First-principles data

Q: What does r2SCAN meta-GGA give for K₃NaO₈W₂ in C2/c?
A: The mean atomic volume is 17.0 A^3/atom.
As measured, it has a volume of 17.39 Å³/atom (293 K, diffraction).

Q: What does r2SCAN meta-GGA give for Co₂Ga₂Ge in P3̄m1?
A: The mean atomic volume is 13.3 A^3/atom.

Q: What does r2SCAN meta-GGA give for Al₂Au₆In in C2/c?
A: The mean atomic volume is 18.4 A^3/atom.

Task: estimate the HSE06 hybrid DFT result for Hg₃In₂Se₆ in C2.
Answer: mean atomic volume 29.4 A^3/atom

Task: estimate the r2SCAN meta-GGA result for PaRu₃Sc₃ in I4mm.
Answer: mean atomic volume 18.9 A^3/atom

Q: What does optB86b-vdW give for PtSeY₂ in R3̄m?
A: The mean atomic volume is 24.2 A^3/atom.

Q: What does r2SCAN meta-GGA give for double perovskite NdO₆Sr₂Ta?
A: The mean atomic volume is 14.8 A^3/atom.
Measurements on it find a volume of 14.67 Å³/atom (diffraction).

Q: What does r2SCAN meta-GGA give for In₄Te₃ in Pnnm (non-spin-polarized)?
A: The mean atomic volume is 33.2 A^3/atom.
In experiments on In4Te3 (Pnnm), the volume is 31.62 Å³/atom (diffraction).

Task: estimate the r2SCAN+rVV10 result for Bi₄S₉Sb₂ in C2/c.
Answer: mean atomic volume 27.8 A^3/atom

Q: What does r2SCAN+rVV10 give for Ag₂GeHgSTe₃ in Cm?
A: The mean atomic volume is 29.0 A^3/atom.

Task: estimate the r2SCANh result for AgBaScTe₃ in Cmcm.
Answer: mean atomic volume 30.9 A^3/atom

Task: estimate the r2SCAN meta-GGA result for Ir₂MoTi₃ in P3̄m1.
Answer: mean atomic volume 14.9 A^3/atom

Q: What does r2SCAN meta-GGA give for BaGeLi₂Te₄ in I4̄2m?
A: The mean atomic volume is 32.4 A^3/atom.

Q: What does HSE06 hybrid DFT give for AgFe8Ga7Te8O48 in P312?
A: The mean atomic volume is 10.6 A^3/atom.

Task: estimate the HSE06 hybrid DFT result for As₃Ga₅Te₃ in Pmm2.
Answer: mean atomic volume 26.6 A^3/atom

Task: estimate the r2SCAN meta-GGA result for PaN in Fm-3m.
Answer: mean atomic volume 15.1 A^3/atom

Q: What does r2SCAN meta-GGA give for ScZn₂ in P6/mmm?
A: The mean atomic volume is 17.1 A^3/atom.

Task: estimate the r2SCAN0 result for BaCdHf₇O₁₆ in R3.
Answer: mean atomic volume 12.4 A^3/atom

Task: estimate the r2SCAN meta-GGA result for C₃₆CrSi₃₅ in P3m1.
Answer: mean atomic volume 10.4 A^3/atom

Q: What does r2SCANh give for Cu₇In₈KS₁₆ in I4̄?
A: The mean atomic volume is 22.2 A^3/atom.

Q: What does r2SCAN meta-GGA give for Al₅As₃Se₃ in Cm?
A: The mean atomic volume is 23.9 A^3/atom.

Task: estimate the r2SCAN+rVV10 result for In₅La₃ in Cmcm.
Answer: mean atomic volume 29.1 A^3/atom

Task: estimate the r2SCAN+rVV10 result for As₇In₂₄RuTe₂₄ in Cm.
Answer: mean atomic volume 33.5 A^3/atom

Q: What does r2SCAN meta-GGA give for F₆MnSi in R3̄?
A: The mean atomic volume is 11.9 A^3/atom.

Task: estimate the r2SCAN+rVV10 result for HgO₄W in C2/c.
Answer: mean atomic volume 13.3 A^3/atom
Measurements on it find a volume of 13.47 Å³/atom (295 K, diffraction).

Task: estimate the HSE06 hybrid DFT result for CrTi2O5 in C2/c.
Answer: mean atomic volume 10.4 A^3/atom
When it is measured, the volume is 10.37 Å³/atom (diffraction).

Q: What does r2SCAN meta-GGA give for La₂O₂Te in I4/mmm?
A: The mean atomic volume is 22.5 A^3/atom.
Experiment gives it a volume of 22.13 Å³/atom (diffraction).

Task: estimate the r2SCAN meta-GGA result for Ni2MnGa in Fm-3m.
Answer: mean atomic volume 12.0 A^3/atom

Task: estimate the r2SCAN meta-GGA result for CrCuHfSe₄ in Imma.
Answer: mean atomic volume 21.7 A^3/atom

Task: estimate the r2SCAN+rVV10 result for Lu₃Pt₄ in R3̄.
Answer: mean atomic volume 19.0 A^3/atom

Q: What does vdW-DF3-opt2 give for AlHS₂ in Cmc2₁?
A: The mean atomic volume is 17.2 A^3/atom.

Task: estimate the r2SCAN meta-GGA result for Al₅Ca in Cmcm.
Answer: mean atomic volume 20.2 A^3/atom